First-principles data

With GFN1-xTB (tight binding), we obtain for In₄P₃As (space group Cm) a bulk modulus K of 64 GPa.
With GFN1-xTB (tight binding), we obtain for Si₅Ge₃ (space group P-43m) a bulk modulus K of 79 GPa.
Calculations on Ti2SnGeO8 (space group Cmm2) with PBEsol yield a bulk modulus K of 222 GPa.
With PET-OMat-S (machine-learned potential), we obtain for TaNb₂P₃ (space group Cm) a bulk modulus K of 191 GPa.
Calculations on In4TeSeS2 (space group P3m1) with PET-MAD-S 1.6+D3(BJ) (machine-learned potential) yield a bulk modulus K of 29 GPa.
With PET-OMAD-S+D3(BJ) (machine-learned potential), we obtain for Cd₅S₂Se₂Te (space group I-4m2) a bulk modulus K of 57 GPa.
In the lab, AlN (Fm-3m) shows a bulk modulus of 221 GPa (rocksalt). With PBE, we obtain for B1 AlN a bulk modulus K of 252 GPa.
Experimentally, unstrained GaSb (F-43m) has a bulk modulus of 57.92 GPa. With PET-OMAD-S (machine-learned potential), we obtain for cubic GaSb (in the GaBi lattice) a bulk modulus K of 30 GPa.
With PET-OMAD-S (machine-learned potential), we obtain for GaAlNP (space group P3m1) a bulk modulus K of 110 GPa.
With SevenNet-0 (machine-learned potential), we obtain for Co₂FeAl (space group Fm-3m) a bulk modulus K of 185 GPa.
With MACE-MPA-0 (machine-learned potential), we obtain for Ti₃CuAl₂ (space group P2/m) a bulk modulus K of 118 GPa.
Calculations on Sr₂Ag₂AsPb (space group P-6m2) with PET-MAD-S 1.6 (machine-learned potential) yield a bulk modulus K of 44 GPa.
With SevenNet-l3i5 (machine-learned potential), we obtain for ZrCdH₃ (space group Cmcm) a bulk modulus K of 62 GPa.
With LDA, we obtain for Sn₄C₃Ge (space group P-43m) a bulk modulus K of 110 GPa.
Calculations on HfZr₅O₆ (space group P-6) with PET-OMat-S (machine-learned potential) yield a bulk modulus K of 154 GPa.
Calculations on CsTaTe₃ (space group P6₃/mmc) with PBEsol yield a bulk modulus K of 19 GPa.
With SevenNet-0 (machine-learned potential), we obtain for Ba2SnRuO6 (space group P4/mmm) a bulk modulus K of 138 GPa.
Calculations on Ca₂Ag₃Ga₃ (space group Pm) with PET-OMat-S (machine-learned potential) yield a bulk modulus K of 50 GPa.
Measurements on Sn3N4 (γ, spinel, Fd-3m) find a bulk modulus of 149 GPa (equation of state). Calculations on Sn3N4 (space group P31c) with PET-MAD-S 1.6+D3(BJ) (machine-learned potential) yield a bulk modulus K of 119 GPa.
Calculations on Ti₂SiGe (space group Pmmm) with PET-OMAD-S (machine-learned potential) yield a bulk modulus K of 128 GPa.
Calculations on Cd3S2Se (space group P3m1) with PET-OMat-S (machine-learned potential) yield a bulk modulus K of 50 GPa.
Calculations on BaCaRu₂O₆ (space group P4/mmm) with SevenNet-l3i5 (machine-learned potential) yield a bulk modulus K of 156 GPa.
Calculations on PdGa₂ (space group I4/mcm) with PET-MAD-S 1.6 (machine-learned potential) yield a bulk modulus K of 103 GPa.
In the lab, CaF2 (Fm-3m) shows a bulk modulus of 88 GPa (cubic, polycrystal, 293 K). Calculations on fluorite CaF₂ with PBEsol yield a bulk modulus K of 87 GPa.
Calculations on Nb₃V₃Fe₂ (space group R3m) with PET-OMat-S (machine-learned potential) yield a bulk modulus K of 186 GPa.
Calculations on BaSrF4 (space group P4/mmm) with PBEsol yield a bulk modulus K of 67 GPa.
In the lab, SrRuO3 (orthorhombic perovskite, Pnma) shows a bulk modulus of 192 GPa (powder, 300 K, high-pressure XRD equation of state). Calculations on cubic SrRuO₃ with PBEsol yield a bulk modulus K of 173 GPa.
With PBE, we obtain for GaAl2BN4 (space group P3m1) a bulk modulus K of 207 GPa.
With PET-OMat-S (machine-learned potential), we obtain for Ge5SiN8 (space group R-3m) a bulk modulus K of 214 GPa.
With r2SCAN, we obtain for InGaAlSb3 (space group Cm) a bulk modulus K of 51 GPa.
With SevenNet-l3i5 (machine-learned potential), we obtain for Mg₅STe₄ (space group R3m) a bulk modulus K of 33 GPa.
With SevenNet-0 (machine-learned potential), we obtain for Sn₇Si₅ (space group Cm) a bulk modulus K of 49 GPa.